{"formula": "NiFe", "sg": "P6̄m2", "experiment": "NiFe (alloy, Fm-3m): saturation moment per atom 1.64 μB (magnetic induction)", "xc": "rev-vdW-DF2", "net magnetic moment [μB per atom]": 1.53}
{"formula": "ordered W₀.₅Mo₀.₅Co₃", "sg": "P6̄m2", "case": "+1% strain applied along the [112̄0] axis", "xc": "DFT-PBE", "net magnetic moment [μB per atom]": 0.23}
{"formula": "LiFeAs (lithium iron arsenide)", "sg": "P4/nmm", "case": "+1.5% strain applied along the [001] axis", "xc": "rev-vdW-DF2", "net magnetic moment [μB per atom]": 0.10}
{"formula": "Fe4Co3Mn", "sg": "P4/mmm", "xc": "AM05", "net magnetic moment [μB per atom]": 2.03}
{"formula": "WCr3O12", "sg": "Pmm2", "case": "on the lattice of WRe3O12", "xc": "DFT-r2SCAN", "net magnetic moment [μB per atom]": 0.00}
{"formula": "V2S2SeTe", "sg": "P3m1", "case": "on the lattice of Mo2S2SeTe", "xc": "PBE+D3(BJ)", "net magnetic moment [μB per atom]": 0.30}
{"formula": "TiCo", "sg": "Pm-3m", "case": "-1.5% biaxial strain in the (001) plane", "xc": "DFT-PBEsol", "net magnetic moment [μB per atom]": 0.26}
{"formula": "MnFePdNi₉", "sg": "Amm2", "xc": "DFT-r2SCAN", "net magnetic moment [μB per atom]": 1.09}
{"formula": "bcc nickel", "experiment": "Ni (bcc, Im-3m): saturation moment per atom 0.52 μB (film, grown on GaAs(100), thickness up to 3.5 nm)", "xc": "DFT (LDA)", "net magnetic moment [μB per atom]": 0.41}
{"formula": "Fe3Co", "sg": "Cmmm", "experiment": "Fe0.75Co0.25 (alloy, Im-3m): saturation moment per atom 2.45 μB (magnetization)", "xc": "DFT-PBE", "net magnetic moment [μB per atom]": 2.12}
{"formula": "PbTi₂HfO₆", "sg": "P4/mmm", "xc": "PBE+rVV10L", "net magnetic moment [μB per atom]": 0.08}
{"formula": "MgNiF₄", "sg": "Cmmm", "xc": "DFT-PBEsol", "net magnetic moment [μB per atom]": 0.33}